PET-OMAD-S+D3(BJ) (machine-learned potential) gives ScI3 (P-31m) an elastic constant C44 of 9.24 GPa and a Poisson's ratio (Hill average) of 0.221. In experiments on CdS (P63mc), the C44 is 14.89 GPa (quoted from Bolef et al.), the Poisson's ratio is 0.38 (hexagonal, 293 K, polycrystal average from single-crystal data), the longitudinal speed of sound is 4500 m/s (hexagonal, point group 6mm, single crystal, extensional mode), the transverse speed of sound is 1.84 km/s (wurtzite) and the Debye temperature is 210 K (300 K). SevenNet-l3i5 (machine-learned potential) gives wurtzite CdS (P63mc) an elastic constant C44 of 13.08 GPa, a Poisson's ratio (Hill average) of 0.371, a longitudinal speed of sound in a polycrystal of 4.002 km/s, a transverse speed of sound in a polycrystal of 1.815 km/s and an elastic Debye temperature of 205.0 K. PET-OMAD-S (machine-learned potential) gives hexagonal MoN2 (molybdenum dinitride) (P6_3/mmc) an elastic constant C44 of 199.5 GPa, a Poisson's ratio (Hill average) of 0.256, a longitudinal speed of sound in a polycrystal of 8.768 km/s, a transverse speed of sound in a polycrystal of 5.021 km/s and an elastic Debye temperature of 789.8 K. PET-OMat-S (machine-learned potential) predicts that SnGe4Pb (P3m1) has an elastic constant C44 of 22.52 GPa, a Poisson's ratio (Hill average) of 0.264, a longitudinal speed of sound in a polycrystal of 3.628 km/s, a transverse speed of sound in a polycrystal of 2.055 km/s and an elastic Debye temperature of 221.0 K. MACE-MPA-0 (machine-learned potential) gives rhombohedral Cd2Zn3Se3Te2 (R3m) an elastic constant C44 of 14.12 GPa, a Poisson's ratio (Hill average) of 0.328, a longitudinal speed of sound in a polycrystal of 3.533 km/s, a transverse speed of sound in a polycrystal of 1.789 km/s and an elastic Debye temperature of 195.0 K. In experiments on Hf (P63/mmc), the Poisson's ratio is 0.29 (298 K) and the longitudinal speed of sound is 3.86 km/s (ultrasonic). In experiments on Hf (hcp, P63/mmc), the transverse speed of sound is 2000 m/s. In experiments on Hf (phase not stated), the Debye temperature is 252 K (low temperature limit). WC predicts that fcc hafnium has an elastic constant C44 of 67.10 GPa, a Poisson's ratio (Hill average) of 0.313, a longitudinal speed of sound in a polycrystal of 3.555 km/s, a transverse speed of sound in a polycrystal of 1.856 km/s and an elastic Debye temperature of 221.5 K. SevenNet-l3i5 (machine-learned potential) predicts that tetragonal YSi2TaO8 (I-4m2) has an elastic constant C44 of 83.25 GPa, a Poisson's ratio (Hill average) of 0.310, a longitudinal speed of sound in a polycrystal of 7.664 km/s, a transverse speed of sound in a polycrystal of 4.018 km/s and an elastic Debye temperature of 595.9 K. Experimentally, NdB6 (Pm-3m) has a C44 of 59 GPa (single crystal, 200 K, ultrasonic) and an ordered moment of 1.74 μB (for Nd, roughly). PBEsol predicts that cubic NdB6 (neodymium hexaboride) (Pm-3m) has an elastic constant C44 of 68.06 GPa and a largest spin moment on one atom of 3.124 μB. PET-OMAD-S (machine-learned potential) predicts that Sc4AlN5 (I4/mmm) has an elastic constant C44 of 173.4 GPa, a Poisson's ratio (Hill average) of 0.174, a longitudinal speed of sound in a polycrystal of 9.880 km/s, a transverse speed of sound in a polycrystal of 6.208 km/s and an elastic Debye temperature of 924.7 K. PET-MAD-S 1.6 (machine-learned potential) gives trigonal Ga2AlP2Sb (P3m1) an elastic constant C44 of 36.23 GPa, a Poisson's ratio (Hill average) of 0.254, a Vickers hardness (empirical estimate) of 5.958 GPa, a longitudinal speed of sound in a polycrystal of 5.330 km/s, a transverse speed of sound in a polycrystal of 3.062 km/s and an elastic Debye temperature of 355.9 K. PET-MAD-S 1.6 (machine-learned potential) gives hexagonal HfZrN2 (hafnium zirconium nitride) (P-6m2) an elastic constant C44 of 148.5 GPa, a Poisson's ratio (Hill average) of 0.194, a longitudinal speed of sound in a polycrystal of 6.580 km/s, a transverse speed of sound in a polycrystal of 4.056 km/s and an elastic Debye temperature of 585.7 K. PET-OMAD-S (machine-learned potential) predicts that trigonal Hg4SSeTe2 (P3m1) has an elastic constant C44 of 10.16 GPa, a Poisson's ratio (Hill average) of 0.378, a longitudinal speed of sound in a polycrystal of 2.780 km/s, a transverse speed of sound in a polycrystal of 1.232 km/s and an elastic Debye temperature of 132.2 K. rev-vdW-DF2 gives tetragonal Pb2TeSe (P4/mmm) an elastic constant C44 of 14.53 GPa, a Poisson's ratio (Hill average) of 0.254, a longitudinal speed of sound in a polycrystal of 3.166 km/s, a transverse speed of sound in a polycrystal of 1.818 km/s and an elastic Debye temperature of 189.1 K. Stillinger-Weber (force field) predicts that trigonal CdZnSe2 (cadmium zinc selenide) (P3m1) has an elastic constant C44 of 24.48 GPa. MACE-MPA-0 (machine-learned potential) gives hexagonal CdIn2SnO6 (cadmium indium tin oxide) (P-6m2) an elastic constant C44 of 34.29 GPa and a Poisson's ratio (Hill average) of 0.414. PET-OMAD-S (machine-learned potential) predicts that trigonal Pb3Ge2Sn (P3m1) has an elastic constant C44 of 10.47 GPa. PET-OMat-S (machine-learned potential) predicts that InAlNSb (R3m) has an elastic constant C44 of 22.61 GPa, a Poisson's ratio (Hill average) of 0.339, a longitudinal speed of sound in a polycrystal of 4.221 km/s, a transverse speed of sound in a polycrystal of 2.085 km/s and an elastic Debye temperature of 248.1 K. Experimentally, Ti (P63/mmc) has a longitudinal speed of sound of 6130 m/s (293 K) and a transverse speed of sound of 3.125 km/s (polycrystal, 295 K). Experimentally, Ti (alpha, hcp, P63/mmc) has a Poisson's ratio of 0.33 (commercially pure). Experimentally, Ti (α, P63/mmc) has a Debye temperature of 420 K (calorimetric). PBEsol predicts that fcc titanium has an elastic constant C44 of 57.83 GPa, a Poisson's ratio (Hill average) of 0.353, a longitudinal speed of sound in a polycrystal of 5.854 km/s, a transverse speed of sound in a polycrystal of 2.789 km/s and an elastic Debye temperature of 366.2 K. PET-OMat-S (machine-learned potential) predicts that trigonal CoPtCu intermetallic (P3m1) has an elastic constant C44 of 61.41 GPa, a Poisson's ratio (Hill average) of 0.311, a longitudinal speed of sound in a polycrystal of 4.675 km/s, a transverse speed of sound in a polycrystal of 2.447 km/s and an elastic Debye temperature of 345.6 K. PET-OMat-S (machine-learned potential) predicts that rhombohedral Au3Zn intermetallic (R-3m) has an elastic constant C44 of 19.96 GPa, a Poisson's ratio (Hill average) of 0.455, a longitudinal speed of sound in a polycrystal of 2.897 km/s, a transverse speed of sound in a polycrystal of 0.834 km/s and an elastic Debye temperature of 109.5 K. SevenNet-0+D3(BJ) (machine-learned potential) predicts that rhombohedral MgCdSe2 (magnesium cadmium selenide) (R3m) (lattice parameters set to MgCdS2 values) has an elastic constant C44 of 6.76 GPa, a Poisson's ratio (Hill average) of 0.463, a longitudinal speed of sound in a polycrystal of 4.442 km/s, a transverse speed of sound in a polycrystal of 1.170 km/s and an elastic Debye temperature of 138.5 K. PET-MAD-S 1.6 (machine-learned potential) predicts that tetragonal B2Te5 (I4/m) has an elastic constant C44 of 18.91 GPa, a Poisson's ratio (Hill average) of 0.177, a longitudinal speed of sound in a polycrystal of 3.109 km/s, a transverse speed of sound in a polycrystal of 1.948 km/s and an elastic Debye temperature of 212.3 K. rev-vdW-DF2 gives germanane (germanium monohydride) (P-3m1) (lattice parameters set to SiH values) an elastic constant C44 of 9.50 GPa. In experiments on Ag (Fm-3m), the C44 is 45.4 GPa (fcc, single crystal, 298 K, adiabatic), the Poisson's ratio is 0.367 (isotropic), the longitudinal speed of sound is 3640 m/s, the transverse speed of sound is 1.677 km/s (298 K) and the Debye temperature is 216 K (from elastic constants, from measured elastic constants). PBE gives cubic Ag (silver) (Fm-3m) an elastic constant C44 of 41.63 GPa, a Poisson's ratio (Hill average) of 0.363, a longitudinal speed of sound in a polycrystal of 3.570 km/s, a transverse speed of sound in a polycrystal of 1.656 km/s and an elastic Debye temperature of 212.5 K.